With PBEsol, we obtain for Au<sub>2</sub>Ga (#194) an average volume per atom of 16.7 Å³/atom. Experimentally, Au2Ga (Cmc21) has a volume of 16.81 Å³/atom (diffraction).
Calculations on NSiZr<sub>3</sub> (#63) with PBEsol yield an average volume per atom of 16.2 Å³/atom.
With CHGNet 0.3.0 (machine-learned potential), we obtain for C<sub>3</sub>Ge<sub>3</sub>Sn<sub>4</sub> (#160) (under 10 GPa pressure) an average volume per atom of 17.4 Å³/atom.
With r2SCAN, we obtain for IrPd<sub>3</sub>Y<sub>2</sub> (#166) (under 8 GPa pressure) an average volume per atom of 17.5 Å³/atom.
Calculations on K<sub>2</sub>O<sub>2</sub>SSc<sub>2</sub>Te (#25) with r2SCAN yield an average volume per atom of 25.8 Å³/atom.
With r2SCAN, we obtain for Bi<sub>2</sub>GaTi<sub>3</sub>Zr<sub>3</sub> (#189) an average volume per atom of 20.7 Å³/atom.
Calculations on ordered Rb<sub>0.5</sub>Na<sub>2.5</sub>As (#71) (+0.5% isotropic strain within the (010) plane) with HSE06 yield an average volume per atom of 32.3 Å³/atom.
Calculations on Ge<sub>2</sub>Pd<sub>5</sub>Sr (#71) with PBEsol yield an average volume per atom of 17.4 Å³/atom.
Calculations on HgReF6 (R-3) with PBEsol (remark: doubtful) yield an average volume per atom of 18.9 Å³/atom.
With SevenNet-l3i5 (machine-learned potential), we obtain for HfCr2TiN2 (Pm) an average volume per atom of 11.6 Å³/atom.
With MACE-MPA-0 (machine-learned potential), we obtain for Cr2C (Fddd) (-3% biaxial strain in the (001) plane) an average volume per atom of 8.3 Å³/atom.
With GAM, we obtain for Ba<sub>2</sub>OTe (#129) an average volume per atom of 34.3 Å³/atom. Experiment gives Ba2OTe (P4/nmm) a volume of 31.49 Å³/atom (200 K, diffraction).
With r²SCAN+rVV10, we obtain for HfPd<sub>2</sub>Se<sub>6</sub> (#12) (-2% isotropic strain within the (010) plane) an average volume per atom of 22.5 Å³/atom.
With r2SCAN, we obtain for CuIr<sub>2</sub>Zr<sub>3</sub> (#65) (uniaxially strained by -3% along [001]) an average volume per atom of 17.6 Å³/atom.
With CHGNet 0.3.0 (machine-learned potential), we obtain for chalcopyrite silver indium sulfide (#122) (uniaxially strained by -1.5% along [110]) an average volume per atom of 25.2 Å³/atom. In experiments on unstrained AgInS2 (I-42d), the volume is 24.16 Å³/atom (diffraction).
Calculations on full-Heusler Co<sub>2</sub>CrGe (-3% isotropic strain within the (110) plane) with PET-OMat-S (machine-learned potential) yield an average volume per atom of 11.4 Å³/atom.